Task: estimate the DFT (PBEsol) result for zinc-blende CdSe [F-43m] (+3% uniaxial strain along [111]).
Answer: E_strained − E_unstrained 4.690 meV/atom and uniaxial tensile stress (negative in compression) 1.838 GPa

Task: estimate the MS0 result for C5Sn3 [P-43m, #215].
Answer: DOS within ~0.4 eV of E_F 0.232 states/eV per atom and alloy formation energy referenced to the Fd-3m phases of carbon and tin 1268 meV/atom

Q: What does r2SCAN+SOC give for MoSi2 (moly disilicide) [P4/mmm, #123]?
A: The V/N is 16.3 Å³/atom.
As measured, MoSi2 (I4/mmm) has a volume of 13.42 Å³/atom (diffraction).

Q: What does DFT (r2SCAN) give for NaBiTi2O6 [R3]?
A: The lowest zone-centre optic mode frequency (negative when imaginary) is 92.90 1/cm.

Task: estimate the MACE-MPA-0 (machine-learned potential) result for CN2OZr4 [P2/m, #10].
Answer: formation enthalpy -1.78 eV/atom

Q: What does DFT (r2SCAN) give for ordered In0.5Al0.25Ga0.25P0.75As0.25 [Cm, #8]?
A: The shortest center-to-vertex distance in the Al coordination polyhedron is 2.394 Å and the longest Al bond length in the first coordination shell is 2.456 Å.

Task: estimate the SevenNet-0 (machine-learned potential) result for Al6CuNi5 [Immm, #71].
Answer: G_VRH 46.75 GPa, polycrystalline Young's modulus (Hill) 124.5 GPa, highest zone-center phonon frequency of the computed cell 359.9 1/cm, mixing enthalpy with respect to P6/mmm AlCu and P6/mmm AlNi -2.186 meV/atom, Hill-averaged Poisson ratio 0.332 and speed of sound (longitudinal, polycrystalline) 6.080 km/s

Task: estimate the DFT (r2SCAN) result for NbP (niobium monophosphide) [R3m, #160].
Answer: V/N 16.2 Å³/atom

Q: What does r2SCAN+D3(BJ) give for PtS2Cl2 [C2/m] (+2.4% uniaxial strain along [010], other dimensions held) (remark: without LO-TO splitting)?
A: The highest phonon wavenumber at q = 0 (without LO–TO splitting) is 452 1/cm.

Task: estimate the HSEsol result for CaF2 (calcium difluoride) [Fm-3m, #225] (+2.25% shear deformation between [001] and [110]).
Answer: calculated band gap E_g 9.30 eV
When unstrained CaF2 (Fm-3m) is measured, the band gap is 12.0 eV.

Task: estimate the AM05 result for MgInCl3 [Pm-3m].
Answer: calculated band gap E_g 3.49 eV

Q: What does DFT (PBEsol) give for ordered Mg0.25Hg0.25Zn0.5S [I-42m, #121]?
A: The V/N is 21.4 Å³/atom.

Q: What does DFT (PBEsol) give for TiV2CN2 [I4mm]?
A: The lowest zone-centre optic mode frequency (negative when imaginary) is 195.5 1/cm.

Q: What does DFT (LDA) give for ordered GaP0.6As0.2Sb0.2 [R3m, #160]?
A: The V/N is 21.7 Å³/atom.

Q: What does DFT (PBEsol) give for NaCl-type zinc monoselenide (biaxial ε_∥ = +1%, (001) plane) (remark: without LO-TO splitting)?
A: The highest phonon wavenumber at q = 0 (without LO–TO splitting) is 103 1/cm.
In the lab, unstrained ZnSe (zinc blende, F-43m) shows a highest zone-centre phonon of 205 cm⁻¹ (powder, 300 K, Raman scattering).

Q: What does DFT (PBEsol) give for ordered IrBiSe0.5S0.5 [P21, #4]?
A: The electron effective mass is 0.34 m_0.